{"compound": "TiMoN₂", "space_group": "P3m1", "system": "point defect V_Mo⁰ (site 2 of 2), 32-atom cell, from the pure elements", "method": "PET-OMat-S (machine-learned potential)", "defect formation energy [eV]": 1.4}
{"compound": "VTaSe₄", "space_group": "P6̄m2", "system": "point defect v_Ta⁰, 24-atom cell, from the pure elements", "method": "PET-OMat-S (machine-learned potential)", "remark": "doubtful: it includes the strain energy of another functional's geometry", "defect formation energy [eV]": 4.0}
{"compound": "Y₂Sc₂Si₃", "space_group": "P6̄m2", "system": "point defect V_Y⁰ (3-fold site), 28-atom cell, from the pure elements", "method": "LDA", "remark": "doubtful: it includes the strain energy of another functional's geometry", "defect formation energy [eV]": 3.8}
{"compound": "γ''-FeN", "system": "(110) face, 16.2 Å film", "method": "r2SCAN", "remark": "doubtful", "surface energy [J/m2]": 1.8}
{"compound": "HfTiN2Cl2", "space_group": "P21/m", "system": "sheet, 1 layer", "method": "revPBE", "ionization energy [eV]": 6.3}
{"compound": "WC-type WN", "method": "PBEsol", "remark": "doubtful: it includes the strain energy of another functional's geometry", "energy of formation [eV/atom]": -0.3, "experiment": "formation enthalpy -0.127 eV/atom (δ, WC-type, 298 K)"}
{"compound": "PbMnO₄", "space_group": "Cmmm", "system": "point defect Bi_Mn, under -1.2% of biaxial strain in the (001) plane ({001} on the underlying tetragonal axes), 1 in 4", "method": "PBE", "remark": "doubtful: the moment doesn't fit the electron count, so bands are partly filled on this k-mesh", "net spin moment of the cell [μB]": 8.476, "largest spin moment on one atom [μB]": 2.526}
{"compound": "InGa₂PSb₂", "space_group": "Imm2", "system": "(010) face, 4.3 Å film", "method": "PBE+D3", "ionization energy [eV]": 4.3}
{"compound": "AgAl₃", "space_group": "R3̄m", "system": "(010) face, 5.8 Å film", "method": "PBEsol", "work function [eV]": 4.2}
{"compound": "Ta₃Nb₃Fe₇", "space_group": "R3m", "method": "optB86b-vdW", "net moment [μB/atom]": 0.6}
{"compound": "Sn3SiGe4", "space_group": "P-43m", "method": "LDA", "energy of formation [eV/atom]": 0.1}
{"compound": "Al₆As₂PSb₃", "space_group": "Cm", "method": "SevenNet-l3i5 (machine-learned potential)", "bulk modulus [GPa]": 57}
{"compound": "LiMg₂Ag", "space_group": "Fm3̄m", "system": "(110) face, 11.8 Å film", "method": "WC", "density of states within about 0.2 eV of the Fermi level [states/eV per atom]": 0.486}
{"compound": "CuZnSSe", "space_group": "P3m1", "system": "(11-20) surface, 7.6 Å film", "method": "PBE", "surface energy [J/m2]": 0.4}
{"compound": "Mo₄W₂CoIr", "space_group": "Pm", "method": "PET-OMat-S (machine-learned potential)", "energy of formation [eV/atom]": 0.0}
{"compound": "SiO₂", "space_group": "C2", "system": "point defect N_O (site 5 of 5), 12.5% N", "method": "HSE06@PBE", "calculated widest gap near the Fermi level [eV]": 3.884, "calculated gap between filled and empty levels [eV]": 2.566, "net spin moment of the cell [μB]": 1, "largest spin moment on one atom [μB]": 0.286, "experiment": "undoped SiO2 (phase not stated): band gap 9.0 eV (indirect)"}
{"compound": "Zn₂PBr", "system": "point defect Se_P in a sheet, 25% Se", "method": "rev-vdW-DF2", "calculated gap between filled and empty levels [eV]": 0.000}
{"compound": "Pb2STe", "space_group": "R-3m", "system": "neutral S-on-Te antisite, 28-atom cell", "method": "r2SCAN", "mean outward shift of the defect site's first shell of neighbours [Å]": -0.124, "largest shift of a host atom [Å]": 0.237}
{"compound": "TiO₂", "space_group": "P3₂21", "method": "PBE", "highest zone-centre vibration of the computed cell [cm⁻¹]": 952.8}
{"compound": "In₆AsSb₅", "space_group": "Cm", "method": "PBE+D3", "calculated band gap [eV]": 0.0}
{"compound": "Pb4Se3S", "space_group": "Pm-3m", "method": "SevenNet-0 (machine-learned potential)", "volume [Å³/atom]": 29}
{"compound": "NbMoSe4", "space_group": "Pmma", "system": "sheet, 2 layers", "method": "rSCAN", "work function [eV]": 5.7}
{"compound": "ordered SnS₀.₅Te₀.₅", "space_group": "R3̄m", "system": "(112̄0) face, 8.5 Å film", "method": "HSE06", "calculated band gap [eV]": 1.1}
{"compound": "tetragonal SrTiO₃", "system": "point defect Ni_Ti, 1 in 8", "method": "AM05", "calculated widest gap near the Fermi level [eV]": 0.534, "calculated gap between filled and empty levels [eV]": 0.375, "experiment": "undoped SrTiO3 (I4/mcm): band gap 3.2 eV (single crystal, 4.2 K, spectroscopic ellipsometry)"}